First-principles data

We ran PET-OMat-S (machine-learned potential) on Ti2BN in Cmcm (+0.75% shear strain between [100] and [010]) (remark: without LO-TO splitting) and found that its highest-frequency Γ mode without LO–TO splitting is 820 cm-1.
When CaPbCl₄ in #123 is calculated with DFT-PBEsol (remark: without LO-TO splitting), the highest-frequency Γ mode without LO–TO splitting is 218 cm-1.
We ran WC on NaLi2BiCl6 in R3 (remark: without LO-TO splitting) and found that its highest-frequency Γ mode without LO–TO splitting is 294 cm-1.
When KAuSe₂ in #127 (-3% biaxial strain in (100), no Poisson relaxation) is calculated with BEEF-vdW (remark: without LO-TO splitting), the highest-frequency Γ mode without LO–TO splitting is 216 cm-1. Experimentally, unstrained KAuSe2 (P4/mbm) has a highest zone-centre phonon of 231 cm⁻¹ (far-infrared absorption).